When a Mn-for-Si substitution (MnSi) in Cr3Si-type trimolybdenum silicide (1 in every 8 substituted) is calculated with hybrid DFT (HSE06), the density of electronic states g(E) within roughly 0.4 eV on either side of the Fermi level is 0.395 states/eV per atom, the degree of spin polarisation around E$_F$ is 0.34 %, the cell spin magnetic moment is 4.062 μ_B and the largest atomic spin magnetic moment is 3.969 μ_B.
We ran BLYP+D3(BJ) on the (110) surface of Rb2MgCdF6 (Fm-3m) (11.9 Å film) (remark: doubtful: it includes the strain energy of another functional's geometry) and found that its surface energy σ is 1.21 J m⁻².
We ran hybrid DFT (HSE06) on WAlO$_4$ (C2/m, no. 12) and found that its atomic volume is 9.8 Å^3/atom. Experiment gives it a volume of 9.78 Å³/atom (diffraction).
When Ag$_2$HgGeTeS$_3$ (P1, no. 1) is calculated with DFT (r2SCAN), the calculated bandgap is 0.77 eV.
We ran hybrid DFT (HSE06) on a (001) slab of RbNaMgO$_2$ (slab thickness of about 9 Å, indexed in the ordered cell, Rb atoms nearest the surface replaced with Tl) and found that its conduction band minimum below the vacuum level is 1.64 eV.
We ran DFT (PBEsol) on rocksaline MgMoN$_2$ (11$\bar{2}$0) (5.8 Å thin film) and found that its workfunction is 3.54 eV.
When Cu substituting for Ge in thortveitite-type Sc2Ge2O7 (C2/m) (1 in 8) is calculated with hybrid DFT (HSE06), the ΔE$_{sub}$ is 7.04 eV.
When alpha-RhBi$_2$ (010) (3.4 Å thin film) is calculated with WC, the workfunction is 4.27 eV.
We ran DFT (r2SCAN) on a Pb-for-Bi substitution (PbBi) in BiNiF$_6$ (R$\bar{3}$, no. 148) (1 in every 4 substituted) (remark: doubtful) and found that its unit-cell parameter a is 5.206 angstrom, its unit cell dimension c is 14.35 angstrom and its relative change in volume per atom is -3.112 %.
When CoCuSn4 (R-3m) is calculated with DFT (PBEsol), the calculated bandgap is 0.00 eV.
We ran r2SCAN+SOC on an Y-for-Hf substitution (YHf) (next to 3 S and 3 Se) in Hf$_4$S$_4$SeTe$_3$ (P3m1, no. 156) (1 in every 12 substituted) and found that its density of electronic states g(E) within roughly 0.4 eV on either side of the Fermi level is 0.188 states/eV per atom.
We ran DFT (PBEsol) on CoRuNiGa3 (I4/mmm) and found that its density is 9.637 g cm⁻³, its avg. NN distance r$_{NN}$ is 2.511 angstrom, its unit-cell parameter a is 4.148 angstrom, its unit cell dimension c is 17.14 angstrom, its average distance d$_{avg}$ from Co to the 8 nearest atoms is 2.527 angstrom and its average distance d$_{avg}$ from Ru to the 8 nearest atoms is 2.527 angstrom.
When PtPdZn$_4$ (C2/m, no. 12) is calculated with PET-MAD-S 1.6 (machine-learned potential), the bulk modulus B is 123 GPa.
We ran DFT (r2SCAN) on Ge substituting for Sb in In2AlP2Sb (Cm) (1 in 5) and found that its unit-cell parameter a is 7.295 angstrom, its cell length b is 12.58 angstrom, its unit cell dimension c is 4.194 angstrom, its average distance from the impurity site to the 4 nearest atoms is 2.548 angstrom and its relative change in volume per atom is -1.429 %.
When AuZn$_2$Ga (110) (P4/mmm, no. 123) (12.3 Å thin film) is calculated with hybrid DFT (HSE06), the density of electronic states g(E) within roughly 0.2 eV on either side of the Fermi level is 0.216 states/eV per atom.
When an As-for-S substitution (AsS) (site 4 of 4) in Pb$_6$SnS$_7$ (Immm, no. 71) (1 in every 14 substituted) is calculated with TM (remark: doubtful: it includes the strain energy of another functional's geometry), the ΔE$_{sub}$ is 1.36 eV.
We ran hybrid DFT (HSE06) on C substituting for Si in reidite (ZrSiO4) (I41/a) (1 in 4) and found that its unit-cell parameter a is 4.660 angstrom, its unit cell dimension c is 10.48 angstrom, its average distance from the impurity site to the 4 nearest atoms is 1.424 angstrom and its relative change in volume per atom is -3.076 %.
We ran hybrid DFT (HSE06) on Hf$_2$ZrSiC$_4$ (11$\bar{2}$0) (P3m1, no. 156) (8.7 Å thin film) and found that its calculated lowest direct band-gap energy E$_{dir}$ is 1.556 eV.
We ran DFT (PBEsol) on a Se-for-O substitution (SeO) in ilmenite lithium niobate (1 in every 24 substituted) and found that its ΔE$_{sub}$ is 4.31 eV.
When a Cr-for-Mn substitution (CrMn) in MnBiAsO$_5$ (P$\bar{1}$, no. 2) (1 in every 4 substituted) is calculated with DFT (r2SCAN), the unit-cell parameter a is 5.331 angstrom, the cell length b is 6.999 angstrom, the unit cell dimension c is 6.905 angstrom, the average distance from the impurity site to the 6 nearest atoms is 2.150 angstrom and the relative change in volume per atom is 0.214 %.
When an Au-for-Ag substitution (AuAg) (site 3 of 4) in Ag$_4$Cu$_5$ (P3m1, no. 156) (Au doping level: 25%) is calculated with DFT (PBEsol), the density of electronic states g(E) within roughly 0.4 eV on either side of the Fermi level is 0.291 states/eV per atom.
When TaVSi (001) (Pnma, no. 62) (11.8 Å thin film) is calculated with DFT (LDA) (remark: doubtful: it includes the strain energy of another functional's geometry), the surface energy σ is 3.29 J m⁻².
When the (11-20) surface of HgSnS (P3m1) (9.9 Å film) is calculated with DFT (r2SCAN) (remark: doubtful: the reference from which the result counts may be unsound), the surface energy σ is 0.09 J m⁻².
We ran PET-MAD-S 1.6 (machine-learned potential) on AuSbS2 (P-1) (remark: without LO-TO splitting) and found that its ω$_{max}$(Γ) is 399 cm^-1.
We ran vdW-DF3-opt1 on Ba$_2$IrNiZn$_6$ (11$\bar{2}$0) (R$\bar{3}$m, no. 166) (13.2 Å thin film) and found that its calculated bandgap is 0.00 eV.
When Ti$_2$Co$_2$Cu (100) (P4/mbm, no. 127) (6.7 Å thin film) is calculated with DFT (r2SCAN), the density of electronic states g(E) within roughly 0.2 eV on either side of the Fermi level is 1.008 states/eV per atom.
We ran rev-vdW-DF2 on Ba$_2$Y$_2$Bi$_2$S (I4/mmm, no. 139) (remark: doubtful: it includes the strain energy of another functional's geometry) and found that its formation enthalpy is -1.25 eV/atom.
When Cr substituting for W in 2H-WSe2 (P63/mmc) (1 in 8) is calculated with GAM (remark: doubtful: it includes the strain energy of another functional's geometry), the ΔE$_{sub}$ is 0.39 eV.
We ran rVV10 on the neutral U vacancy (VU) in UAuSb$_2$ (P4/nmm, no. 129) (32-atom host supercell) and found that its density of electronic states g(E) within roughly 0.4 eV on either side of the Fermi level is 1.288 states/eV per atom, its degree of spin polarisation around E$_F$ is 9.73 %, its cell spin magnetic moment is 3.206 μ_B and its largest atomic spin magnetic moment is 2.153 μ_B.
We ran DFT (PBEsol) on a neutral Ti vacancy in TiNbMo2 (Fm-3m) (32-atom cell) and found that its density of electronic states g(E) within roughly 0.4 eV on either side of the Fermi level is 1.021 states/eV per atom.
We ran r2SCAN+rVV10 on a Mg-for-Ge substitution (MgGe) (site 1 of 2) in germanium disulfide (GeS$_2$) (Fdd2, no. 43) (1 in every 12 substituted) and found that its calculated widest band gap in the vicinity of the Fermi level is 1.827 eV and its calculated gap between the highest occupied and lowest unoccupied levels is 0.613 eV. When undoped GeS2 (amorphous, glass) is measured, the optical gap is 3.2 eV (approximate).
We ran DFT (r2SCAN) on Ti$_6$CON (P4$_2$nm, no. 102) and found that its density is 4.862 g cm⁻³, its avg. NN distance r$_{NN}$ is 2.071 angstrom, its unit-cell parameter a is 4.961 angstrom, its unit cell dimension c is 9.138 angstrom, its average distance d$_{avg}$ from C to the 6 nearest atoms is 2.093 angstrom and its average distance d$_{avg}$ from O to the 6 nearest atoms is 2.092 angstrom.